How well do first-principles methods describe C40 TaSi2 (P6222)?

Poisson's ratio. Experiment gives 0.19 (295 K, resonant ultrasound spectroscopy). Calculations give 0.213 with PET-OMAD-S (machine-learned potential), 0.184 with r2SCAN meta-GGA, 0.193 with DFT (PBEsol) and 0.185 with r2SCAN+rVV10.

Resistivity at 300 K. Measurements give 45.5 μΩ cm (298 K). Calculations give 29 μΩ cm with r2SCAN meta-GGA and 33 μΩ cm with PBEsol+SOC.

Superconducting temperature. In the lab it is 0.353 K and 0.35 K (on a single crystal). Calculations give 0.52 K with PBEsol+SOC, by Allen and Dynes formula, 0.51 K with PBEsol+SOC, by McMillan's formula, 0.32 K with r2SCAN, by McMillan's formula, 0.44 K with PBEsol+SOC, 0.3 K with anisotropic Eliashberg theory in r2SCAN, 0.3 K with isotropic Eliashberg theory in r2SCAN, 0.32 K with r2SCAN, by Allen and Dynes formula and 0.27 K with r2SCAN meta-GGA.

Thermal expansion at 300 K. Measurements give 8.8 10⁻⁶/K (298 K), 8.9 10⁻⁶/K (hexagonal), 8.85 10⁻⁶/K (300 to 1273 K) and 9 10⁻⁶/K (hexagonal, 273 to 1273 K). Calculations give 7.2 10⁻⁶/K with r2SCAN meta-GGA, 6.841 10⁻⁶/K with DFT (PBEsol), 6.7 10⁻⁶/K with first-order quasi-harmonic phonons in HSE06 (with r2SCAN's k-mesh correction), 7 10⁻⁶/K with r2SCAN, quasi-harmonic to first order, 7.67 10⁻⁶/K with PET-OMAD-S (machine-learned potential) and 6.9 10⁻⁶/K with fully quasi-harmonic phonons in HSE06 (with r2SCAN's k-mesh correction).